{"formula": "Ca3Zn4Sb4", "sg": "Immm", "xc": "PET-OMAD-S (machine-learned potential)", "remark": "without LO-TO splitting", "top zone-centre optical mode [cm-1]": 223}
{"formula": "RuFe2Pd", "sg": "P4/mmm", "case": "at 6 GPa", "xc": "GGA-PBEsol", "remark": "doubtful", "cell volume per atom [Å3/atom]": 13}
{"formula": "B1 aluminum phosphide", "xc": "GFN1-xTB (tight binding)", "cell volume per atom [Å3/atom]": 17}
{"formula": "AgO4I", "sg": "I-42m", "xc": "HSE", "theoretical direct gap Eg,dir [eV]": 2.333}
{"formula": "Sr3ZnFe2O6", "sg": "P4/mmm", "xc": "DFT-LDA", "magnetic moment per atom [μ_B/atom]": 0.4}
{"formula": "Ti2VS2Se4", "sg": "P3m1", "case": "+1.5% uniaxial strain along [1-100]", "xc": "PBE+D3(BJ)", "cell volume per atom [Å3/atom]": 19}
{"formula": "SnCSi14", "sg": "P-42m", "xc": "vdW-DF-C09", "remark": "doubtful: it includes the strain energy of another functional's geometry", "E_f [eV/atom]": 0.1}
{"formula": "cubic zirconium nitride", "xc": "GGA-PBE", "cell volume per atom [Å3/atom]": 12, "lab value": "volume = 11.99 Å³/atom (diffraction)"}
{"formula": "Cd3Hg3SSe5", "sg": "P3m1", "xc": "GGA-PBE", "remark": "doubtful", "polycrystalline shear modulus in the Voigt-Reuss-Hill approximation [GPa]": 12.86, "VRH Young's modulus [GPa]": 35.18, "elastic stiffness c11 [GPa]": 61.81, "elastic stiffness c12 [GPa]": 40.47, "elastic stiffness c13 [GPa]": 30.41, "elastic stiffness c33 [GPa]": 73.92}
{"formula": "In3GaTe2S2", "sg": "P3m1", "case": "-0.75% biaxial strain in the (0001) plane", "xc": "optB88-vdW", "CBM effective mass [m_e]": 0.08}
{"formula": "cesium strontium chloride", "sg": "Cm", "case": "-0.75% uniaxial strain along [100]", "xc": "PET-OMAD-S+D3(BJ) (machine-learned potential)", "remark": "doubtful", "cell volume per atom [Å3/atom]": 34}
{"formula": "CrBr3", "case": "sheet", "xc": "SCAN", "remark": "doubtful: it includes the strain energy of another functional's geometry", "E_f [eV/atom]": -1.3}
{"formula": "ordered Ga0.8In0.2P0.8As0.2", "sg": "R3m", "xc": "GFN1-xTB (tight binding)", "cell volume per atom [Å3/atom]": 23}
{"formula": "ordered MoS0.25Te1.75", "sg": "Pm", "xc": "TASK", "theoretical direct gap Eg,dir [eV]": 0.873}
{"formula": "TiSnSi2O8", "sg": "P3", "xc": "GGA-PBE", "directional harmonic mean hole mass ⟨1/mh*⟩⁻¹ [m_e]": 1.587}
{"formula": "Ge2Si", "sg": "C2/m", "case": "+1% biaxial strain in the (001) plane", "xc": "GFN1-xTB (tight binding)", "softest optical mode frequency at q = 0 (negative if unstable) [cm-1]": 72.66}
{"formula": "SrMgF4", "sg": "Pmn21", "xc": "DFT-LDA", "E_f [eV/atom]": -4.0}
{"formula": "ordered InSe0.75S0.25", "sg": "P3m1", "xc": "r2SCAN+D3(BJ)", "CBM effective mass [m_e]": 0.15}
{"formula": "ordered Si0.5Ge2.5N4", "sg": "R-3m", "case": "+2.25% shear strain between [11-20] and [1-100]", "xc": "HSE06@PBE", "theoretical bandgap energy [eV]": 3.2}
{"formula": "Hf2CN", "sg": "R-3m", "xc": "MACE-MPA-0 (machine-learned potential)", "cell volume per atom [Å3/atom]": 12}
{"formula": "Ti3Sn", "sg": "Pm-3m", "case": "-1.5% uniaxial strain along [001]", "xc": "GGA-PBE", "theoretical bandgap energy [eV]": 0.0}
{"formula": "ilmenite-type MnNiO3", "case": "+4.5% uniaxial strain along [1-100]", "xc": "PW91", "remark": "not the ground state; doubtful", "directional harmonic mean hole mass ⟨1/mh*⟩⁻¹ [m_e]": 1.764}
{"formula": "MnCoTe2S2", "sg": "Pm", "case": "+3.6% biaxial strain in the (001) plane, other dimensions held", "xc": "GGA-PBE", "remark": "doubtful", "magnetic moment per atom [μ_B/atom]": 0.3}
{"formula": "Co2PtPdSi2", "sg": "P-4m2", "case": "+3% uniaxial strain along [001]", "xc": "WC", "density of states within about 0.2 eV of the Fermi energy [states/eV per atom]": 0.542}